formula  symmetry  system  functional  remark  result  measured
FePdNi  P-6m2, hexagonal  -  MACE-MPA-0 (machine-learned potential)  -  enthalpy of formation 0.0 eV/atom  -
Au3Cu2  R-3m  -  PET-OMAD-S (machine-learned potential)  -  polycrystalline shear modulus in the Voigt-Reuss-Hill approximation 30.48 GPa; E_Hill 85.94 GPa; second-order elastic constant C11 220.7 GPa; second-order elastic constant C12 153.4 GPa; second-order elastic constant C13 121.0 GPa; second-order elastic constant C33 204.7 GPa  -
Co2Cu4AgTi  Pmm2  -  EAM (force field)  -  volume 13 Å3/atom  -
C12H30I4N2  C2/m, monoclinic  under 6 GPa  WC  -  volume 8 Å3/atom  C12H30I4N2 (C2/m) at ambient pressure: volume = 11.72 Å³/atom (295 K, diffraction)
Hg2NCl  P63/mmc, hexagonal  -  PET-MAD-S 1.6 (machine-learned potential)  -  polycrystalline shear modulus in the Voigt-Reuss-Hill approximation 10.20 GPa; E_Hill 28.87 GPa; second-order elastic constant C11 71.77 GPa; second-order elastic constant C12 50.70 GPa; second-order elastic constant C13 44.24 GPa; second-order elastic constant C33 90.82 GPa  -
ZrNi2In5  I4/mmm, tetragonal  under biaxial strain of +0.5% in the (001) plane  PET-MAD-S 1.6 (machine-learned potential)  -  volume 19 Å3/atom  -
Mn4Fe4Pt  I4/mmm  -  PBEsol  -  volume 11 Å3/atom  -
PbTiAs2O8  C2/m, monoclinic  under biaxial strain of +3% in the (010) plane  HSE06  -  volume 15 Å3/atom  -
NaCl-type yttrium monoarsenide  -  -  r2SCAN  -  volume 25 Å3/atom  volume = 24.21 Å³/atom (diffraction)
ordered GeSe0.75Te0.25  Pm, monoclinic  -  LDA  -  hole effective mass mh* harmonically averaged over directions 0.363 mₑ  -
Zr4PdNi  I422, tetragonal  -  r2SCAN  -  bulk elastic modulus 127 GPa  -
Nb2NiAl3  R-3m, rhombohedral  -  LDA  without LO-TO splitting  top zone-centre optical mode 553 cm^-1  -
LiBaBiICl5  P1  -  DD-r2SCANH  -  calculated bandgap energy 5.4 eV  -
ordered Si0.375Ge0.625  R3m, rhombohedral  under biaxial strain of +3% in the (0001) plane  HSE06  -  calculated bandgap energy 0.6 eV  -
ordered Mg0.5Zn0.5O  R-3m, rhombohedral  -  r2SCAN+D3(BJ)  doubtful: it includes the strain energy of another functional's geometry  energy relative to the Cm phase -30.94 meV/atom  -
Ti3Cr2  I4/mmm, tetragonal  -  r2SCAN+rVV10  -  mean density of states in a window of roughly ±0.2 eV centred on EF 1.513 states/eV per atom  -